Calculated properties

GePbN2O in Cm was studied in MACE-MPA-0+D3(BJ) (machine-learned potential), where its polycrystalline shear modulus in the Voigt-Reuss-Hill approximation equals 18.82 GPa, its E_Hill equals 49.35 GPa, its ω_max(Γ) of the simulation cell equals 700.5 1/cm, its Hill-averaged Poisson ratio equals 0.311, its longitudinal sound velocity vl (polycrystalline) equals 3.227 km/s and its polycrystalline transverse sound velocity equals 1.691 km/s.
Within PBE, the (001) surface of TiGeSi in P2/c (6.1 Å film) is found to have a workfunction of 4.6 eV.
Within WC, PdPb2 in I4/mcm is found to have an electronic DOS in a window of about ±0.4 eV centered on the Fermi energy of 0.485 states/eV per atom.
Within rev-vdW-DF2, TaWS3Te in P3m1 is found to have a cell length a of 3.336 Å and a c lattice constant of 12.59 Å.
The (11-20) surface of Mg4SiGe in R-3m (film thickness 11.2 Å) was studied in r2SCAN+D3(BJ), where its E_vac − E_VBM equals 4.1 eV.
A Br-on-S substitution (Br_S) (next to 1 Cd and 3 Mg) in MgCdS2 in R3m (site fraction 1/14) was studied in SCAN (remark: doubtful: it includes the strain energy of another functional's geometry), where its ΔE_sub equals 1.7 eV.
In the lab, FeGa3 (P42/mnm) shows a formation enthalpy of -0.257 eV/atom (powder, 298 K, direct synthesis calorimetry). FeGa3 in P4_2/mnm was studied in PBEsol, where its formation enthalpy equals -0.3 eV/atom.
Within MS2, a neutral vacancy on the N sublattice (V_N) (site 2 of 8) in Sn3Ge2SiN8 in Pm (supercell size: 28 atoms, reference: pure elements) (remark: doubtful: it includes the strain energy of another functional's geometry) is found to have a ΔEf of 1.1 eV.
Within PBEsol, a neutral vacancy on the Sn sublattice (V_Sn) in Ag2InSn in P4/mmm (32-site supercell) is found to have an average outward displacement of the defect's nearest neighbors of -0.118 Å and a largest atomic shift in the host crystal of 0.303 Å.
In experiments on AlN (P63mc), the ionisation energy is 9.5 eV (air-exposed epitaxial film, unchanged after sputter and anneal, synchrotron ARUPS). The (110) surface of cubic AlN in F-43m (film thickness 7.8 Å) was studied in PBE0@PBE, where its E_vac − E_VBM equals 6.8 eV.
Within PBE, a Bi-on-Cd substitution (Bi_Cd) in Li2CdZnP2 in R3m (25% Bi doping) is found to have a cell length a of 4.208 Å, a c lattice constant of 21.49 Å, an average of the 10 shortest interatomic distances from the doping site of 2.998 Å and a volume change per atom of 4.386 %.
Within PBE0@PBE, a 2D sheet of Bi2Sb2S3Te3 in Cm (1-layer-thick film) is found to have a calculated Eg of 2.1 eV.
Within PET-OMat-S (machine-learned potential), Hf3P2Se2S in Amm2 is found to have a formation enthalpy of -1.0 eV/atom.
Within MACE-MPA-0 (machine-learned potential), Nb5VN6 in P-6 is found to have an elastic modulus C44 of 69.37 GPa, an ω_max(Γ) of the simulation cell of 593.2 1/cm, a Hill-averaged Poisson ratio of 0.358, a longitudinal sound velocity vl (polycrystalline) of 7.139 km/s, a polycrystalline transverse sound velocity of 3.356 km/s and a Debye temperature ΘD from the average sound velocity of 502.3 K.
Within MACE-MPA-0 (machine-learned potential), BeGeAs2 in R3m is found to have a volume of 20 Å3/atom.
The (101) surface of Bi2O2Se in I4/mmm (film thickness 11.0 Å) was studied in PBE0@PBE, where its calculated minimum direct band gap equals 2.815 eV.